We ran GGA-PBEsol on CsYHgSe$_3$ (Cmcm, No. 63) ((001) in-plane biaxial strain of -1%) and found that its directionally averaged hole effective mass (harmonic mean) is 0.393 m_e, its E(ε) − E(0) is 1.211 meV per atom and its avg. in-plane stress (+ = tension) is -0.610 GPa.
We ran GGA-PBEsol on SrBaHfTiO$_6$ (P4/mmm, No. 123) (remark: doubtful) and found that its directionally averaged hole effective mass (harmonic mean) is 1.368 m_e.
We ran TASK on InAlS$_3$ (Cm, No. 8) (under uniaxial strain of -3% in the [010] direction) and found that its directionally averaged hole effective mass (harmonic mean) is 0.624 m_e.
We ran r²SCAN on CsMgI$_3$ (P6$_3$/mmc, No. 194) and found that its directionally averaged hole effective mass (harmonic mean) is 0.996 m_e.
We ran PBE+D3(BJ) on WMo$_3$Se$_3$S$_3$Te$_2$ (Pm, No. 6) and found that its directionally averaged hole effective mass (harmonic mean) is 3.179 m_e.
When ordered Ge$_{0.5}$Sn$_{2.5}$N$_4$ (I$\bar{4}$, No. 82) is calculated with GGA-PBE (remark: doubtful: the gap is so narrow that the bands may be inverted), the directionally averaged hole effective mass (harmonic mean) is 1.699 m_e.
We ran GGA-PBEsol on HfSnO4 (P21/m) (remark: doubtful) and found that its directionally averaged hole effective mass (harmonic mean) is 2.362 m_e.
When K$_2$AuYCl$_6$ (Fm$\bar{3}$m, No. 225) is calculated with GGA-PBE, the directionally averaged hole effective mass (harmonic mean) is 0.847 m_e.
We ran RPBE on Be$_2$GaN$_2$Cl (P$\bar{6}$m2, No. 187) (remark: doubtful) and found that its directionally averaged hole effective mass (harmonic mean) is 0.791 m_e.
We ran GLLB-SC on CaCdAsI (Pmm2, No. 25) (at 1 GPa) (remark: doubtful) and found that its directionally averaged hole effective mass (harmonic mean) is 1.925 m_e.
We ran GGA-PBEsol on HfSiO$_4$ (C2, No. 5) (at 4 GPa) (remark: doubtful) and found that its directionally averaged hole effective mass (harmonic mean) is 2.976 m_e.
When MgZn$_2$O$_3$ (R3, No. 146) (under biaxial strain of +2.4% in the (0001) plane, other dimensions fixed) is calculated with GGA-PBEsol, the directionally averaged hole effective mass (harmonic mean) is 0.664 m_e, the E(ε) − E(0) is 12.18 meV per atom and the avg. in-plane stress (+ = tension) is 6.863 GPa.
When alpha-SnSe (Pnma) (-1.2% biaxial strain in the (100) plane) is calculated with LDA (remark: doubtful: the gap is so narrow that the bands may be inverted), the directionally averaged hole effective mass (harmonic mean) is 0.175 m_e. As measured, unstrained SnSe (Pnma) has a hole mass of 0.35 m_e (photoemission).
We ran GGA-PBEsol on ordered Zr$_{0.5}$Ti$_{0.5}$O$_2$ (C2/m, No. 12) ((001) in-plane biaxial strain of -0.5%) (remark: doubtful) and found that its directionally averaged hole effective mass (harmonic mean) is 2.331 m_e.
When Bi$_2$FeAlO$_6$ (R3, No. 146) is calculated with BLYP (remark: doubtful), the directionally averaged hole effective mass (harmonic mean) is 4.203 m_e.
We ran GGA-PBE on Tl$_3$SbTe$_3$ (R3m, No. 160) (+1.5% shear, axes [1$\bar{1}$00] and [0001]) and found that its directionally averaged hole effective mass (harmonic mean) is 0.551 m_e, its E(ε) − E(0) is 0.100 meV per atom and its stress in shear is 0.061 GPa.
When α-MoTe$_2$ ((0001) in-plane biaxial strain of +0.75%) is calculated with GLLB-SC, the directionally averaged hole effective mass (harmonic mean) is 1.428 m_e.
When YGaN$_2$ (R$\bar{3}$m, No. 166) is calculated with LDA, the directionally averaged hole effective mass (harmonic mean) is 0.703 m_e.
When Ca$_2$PF (P$\bar{3}$m1, No. 164) is calculated with GGA-PBEsol, the directionally averaged hole effective mass (harmonic mean) is 0.415 m_e.
We ran PBEsol+U on NaLaHf$_2$O$_6$ (P4/mmm, No. 123) (at the lattice parameters of NaLaTi$_2$O$_6$) (remark: doubtful) and found that its directionally averaged hole effective mass (harmonic mean) is 0.769 m_e.
When CdZnW$_2$O$_8$ (P2, No. 3) is calculated with GGA-PBE (remark: doubtful), the directionally averaged hole effective mass (harmonic mean) is 1.157 m_e.
We ran GGA-PBE on LiAgCl$_2$ (P4/mmm, No. 123) (remark: doubtful) and found that its directionally averaged hole effective mass (harmonic mean) is 0.666 m_e.
We ran vdW-DF-cx on Ba2SrZr3O9 (Pmm2) (remark: doubtful) and found that its directionally averaged hole effective mass (harmonic mean) is 1.365 m_e.
We ran r²SCAN on Sr$_2$ZrPbO$_6$ (Fm$\bar{3}$m, No. 225) (remark: doubtful) and found that its directionally averaged hole effective mass (harmonic mean) is 1.294 m_e.
When Mg$_2$Cd$_4$Se$_3$Te$_3$ (P3m1, No. 156) (uniaxial strain ∥ [11$\bar{2}$0]: -2.4%, transverse dimensions constant) is calculated with r²SCAN (remark: doubtful: the differences between the cells may be largely numerical noise or rounding), the directionally averaged hole effective mass (harmonic mean) is 0.341 m_e.
When CdZn3S4 (P3m1) is calculated with GGA-PBE, the directionally averaged hole effective mass (harmonic mean) is 0.489 m_e.
We ran GGA-PBEsol on Cs$_2$PdF$_6$ (Fm$\bar{3}$m, No. 225) (remark: doubtful) and found that its directionally averaged hole effective mass (harmonic mean) is 5.578 m_e.
When Ge2GaSbTe5 (Cm) is calculated with rSCAN (remark: doubtful: the gap is so narrow that the bands may be inverted), the directionally averaged hole effective mass (harmonic mean) is 0.159 m_e.
When Sr$_2$CaTi$_2$O$_7$ (I4mm, No. 107) (under uniaxial strain of -0.75% in the [001] direction) is calculated with GGA-PBE, the directionally averaged hole effective mass (harmonic mean) is 1.356 m_e, the E(ε) − E(0) is 0.529 meV per atom and the uniaxial stress (+ tensile, − compressive) is -1.613 GPa.
When SnO$_2$ (Fd$\bar{3}$m, No. 227) is calculated with GGA-PBEsol (remark: doubtful), the directionally averaged hole effective mass (harmonic mean) is 3.098 m_e.
We ran rVV10 on tungstenite (WS$_2$) (P6$_3$/mmc, No. 194) (under uniaxial strain of -1.5% in the [11$\bar{2}$0] direction) and found that its directionally averaged hole effective mass (harmonic mean) is 0.701 m_e, its E(ε) − E(0) is 2.949 meV per atom and its uniaxial stress (+ tensile, − compressive) is -3.381 GPa. Experiment gives WS2 (single layer, P63/mmc) a hole mass of 0.39 m_e (monolayer, film, 300 K, parabolic fit of ARPES bands).
We ran r²SCAN on PbZrO$_3$ (P4mm, No. 99) and found that its directionally averaged hole effective mass (harmonic mean) is 0.606 m_e.